* Ba$_{5}$Ca$_{4}$ (space group I4/mmm, #139): r²SCAN nearest neighbours (Ca–Ca) 4.00 Å, nearest neighbours (Ba–Ba) 4.18 Å
* MgIn2As2 (space group P63/mmc): r²SCAN colour CIELAB (L*) 73, colour CIELAB (a*) 0.00, colour CIELAB (b*) -5, colour CIELAB (C*) 5
* Sr2Rh4AgSb3 (space group P-4m2), 121Sb Mössbauer spectrum: r²SCAN mean isomer shift against InSb 1.69 mm/s
* SrAu$_{6}$In$_{2}$Al$_{2}$ (space group C2/m, #12): r²SCAN energy of formation -0.45 eV per atom
* ZrPt$_{12}$In$_{3}$ (space group P4/mmm, #123): r²SCAN colour CIELAB (L*) 84, colour CIELAB (a*) -5, colour CIELAB (b*) 4, colour CIELAB (C*) 6
* Fe4Co5 (space group I4/mmm): r²SCAN + spin-orbit coupling magnetic anisotropy constant 0.49 MJ/m³, magnetic anisotropy energy 0.035 meV per magnetic atom, magnetic anisotropy field 0.52 T, magnetic hardness parameter 0.33, bound on the energy product 772 kJ/m³, spin magnetisation 2.38 T
* Ba$_{2}$Co$_{2}$As$_{2}$N (space group P$\bar{1}$, #2): r²SCAN net moment 0.00 μB per atom
* In$_{3}$GaBi$_{4}$ (space group P$\bar{4}$3m, #215): r²SCAN+rVV10 states at Fermi level with spin-orbit coupling 0.31 per eV per atom
* MgHfIn$_{2}$ (space group P4/mmm, #123): r²SCAN mean Bader basin volume (Mg) 7.5 Å³, mean Bader basin volume (Hf) 19.0 Å³, mean Bader basin volume (In) 30.5 Å³
* La$_{4}$Cu$_{3}$MoO$_{12}$ (space group P2$_{1}$/m, #11): r²SCAN net moment 0.00 μB per atom
* Rb$_{3}$Tl$_{4}$InI$_{8}$ (space group R$\bar{3}$m, #166): r²SCAN+rVV10 electrons per atom (filled shells, Rb 4p) 6.0, band centre from the valence band top (filled shells, Rb 4p) -10.69 eV, electrons per atom (filled shells, Tl 6s) 2.0, band centre from the valence band top (filled shells, Tl 6s) -4.46 eV, electrons per atom (filled shells, Tl 6p) 0.9, electrons per atom (filled shells, In 5s) 1.9
* lithium iodate (LiIO$_{3}$) (space group P4$_{2}$/n, #86): HSE06 calculated least direct gap 5.26 eV, calculated band gap with spin-orbit coupling 5.17 eV, calculated least direct gap with spin-orbit coupling 5.22 eV [experiment: LiIO3 (P63): band gap = 4.0 eV (room-temperature experimental gap)]
* Ti$_{6}$Fe$_{7}$Al$_{16}$ (space group Fm$\bar{3}$m, #225): r²SCAN magnetisation 0.094 T, spin polarisation at Fermi level 4 %
* Ra$_{2}$TeS (space group R$\bar{3}$m, #166): r²SCAN+rVV10 nearest neighbours (Ra–S) 3.34 Å, nearest neighbours (Ra–Te) 3.56 Å
* Ba$_{2}$I$_{3}$Br (space group C2/m, #12): r²SCAN+rVV10 shifted to the HSE06 gap onset of direct absorption at 1 per μm 5.05 eV, calculated onset above band gap 0.24 eV, onset of direct absorption at 10 per μm 5.48 eV, direct absorption at 589 nm 0.00 per μm, efficiency of an ideal solar cell 0.5 μm thick by direct absorption 0.0 %
* LaTiAsO2 (space group Cmcm): r²SCAN field gradient Vzz (O) -1.22 ×10²¹ V/m², field gradient's asymmetry (O) 0.50, quadrupole coupling size (O) 0.753 MHz, highest NQR line (O) 0.216 MHz
* ScTlPo2 (space group R-3m): r²SCAN+rVV10 interband ε2 (0.5 eV) 0.01, interband ε2 (0.75 eV) 0.10, interband ε2 (1 eV) 0.31, interband ε2 (1.25 eV) 0.67, interband ε2 (1.5 eV) 4.5, interband ε2 (2 eV) 9.1
* chalcopyrite InGaP$_{2}$: r²SCAN elastic constant (C11) 119 GPa, elastic constant (C12) 57.0 GPa, elastic constant (C13) 57.4 GPa, elastic constant (C33) 115 GPa, elastic constant (C44) 57.6 GPa, elastic constant (C66) 57.4 GPa
* RaPb$_{3}$O$_{4}$ (space group P$\bar{6}$2c, #190): r²SCAN energy above hull 0.0 meV/atom, cohesive energy 4.31 eV/atom, density 8.65 g/cm³, formation energy with spin-orbit coupling -1.578 eV/atom
* Ca$_{2}$Rh$_{2}$ZnSn$_{3}$ (space group Cm, #8): r²SCAN permittivity at 633 nm (ε1) -1.2, permittivity at 633 nm (ε2) 13
* K3MnO4 (space group I-42m): r²SCAN+U (remark: elastically unstable) elastic constant (C11) 82.0 GPa, elastic constant (C12) 12.7 GPa, elastic constant (C13) 24.4 GPa, elastic constant (C33) 50.6 GPa, elastic constant (C44) -6.2 GPa, elastic constant (C66) -14.0 GPa
* Sc$_{6}$ZnSb$_{2}$ (space group P$\bar{6}$2m, #189): r²SCAN plasma frequency 1.64 eV, rms Fermi velocity 2.19 ×10⁵ m/s, resistivity times mean free path 43.7 ×10⁻¹⁶ Ω m², lowest plasma frequency 1.35 eV, highest plasma frequency 2.11 eV, resistivity times mean free path along best axis 27.5 ×10⁻¹⁶ Ω m²
* BaPd$_{5}$Ga$_{2}$ (space group Immm, #71): r²SCAN electrons per atom (filled shells, Ba 5p) 5.9, band centre from the Fermi level (filled shells, Ba 5p) -13.55 eV, electrons per atom (filled shells, Pd 4d) 9.4, band centre from the Fermi level (filled shells, Pd 4d) -2.99 eV, electrons per atom (filled shells, Ga 4s) 1.3, band centre from the Fermi level (filled shells, Ga 4s) -6.70 eV
* AcZnAsO (space group P4/nmm): r²SCAN shifted to the HSE06 gap calculated onset above band gap 1.58 eV, onset of direct absorption at 10 per μm 3.06 eV, direct absorption at 589 nm 0.089 per μm, efficiency of an ideal solar cell 0.5 μm thick by direct absorption 4.6 %